{"formula": "europium magnesium chloride Eu₂MgCl₆", "sg": "P3̄", "xc": "DFT (r2SCAN)", "average volume per atom [A^3/atom]": 23.5}
{"formula": "NbBr5", "sg": "P63/mmc", "xc": "HSE06+D3", "average volume per atom [A^3/atom]": 35.7, "lab value": "NbBr5 (P-1): volume 30.28 Å³/atom (215 K, diffraction)"}